Computed values

compound & space group & functional & volume [Å3/atom] & observed \\
\hline
Nb3Se12I & P4/mnc & r2SCAN & 28.5 & volume 26.91 Å³/atom (diffraction) \\
Ti3SnO8 & Immm, #71 & PBEsol & 10.8 & - \\
BeCuS2 & P-4m2, #115 & r2SCAN & 15.8 & - \\
PbSn5S6 & C2/m, #12 & PBEsol & 24.0 & - \\
Fe4Pt3CuNi & Cm, #8 & PBEsol & 12.7 & - \\
ScPt5Ge & P4/mmm, #123 & PET-OMat-S (machine-learned potential) & 16.5 & - \\
Po2Bi2S & R-3m, #166 & rev-vdW-DF2 & 32.9 & - \\
NbTi2C3 & P-3m1, #164 & r2SCAN & 10.5 & - \\
AgCuTeO & P4/nmm, #129 & SG4 & 18.4 & - \\
RuCo4InGa2 & I4/mmm & PBEsol & 12.3 & - \\
TiW3 & R-3m, #166 & EAM (force field) & 16.3 & - \\
Mg2ZrTiO6 & R3, #146 & SevenNet-0+D3(BJ) (machine-learned potential) & 11.0 & - \\
MgCuP & P63mc & PBEsol & 14.7 & - \\
ScCo2Al & Pm-3m, #221 & MACE-MPA-0 (machine-learned potential) & 13.4 & - \\
ZnGa2Po4 & I-42m, #121 & PET-MAD-S 1.6 (machine-learned potential) & 32.9 & - \\
Y3Sc3In2N8 & P2/m & PBEsol & 12.7 & - \\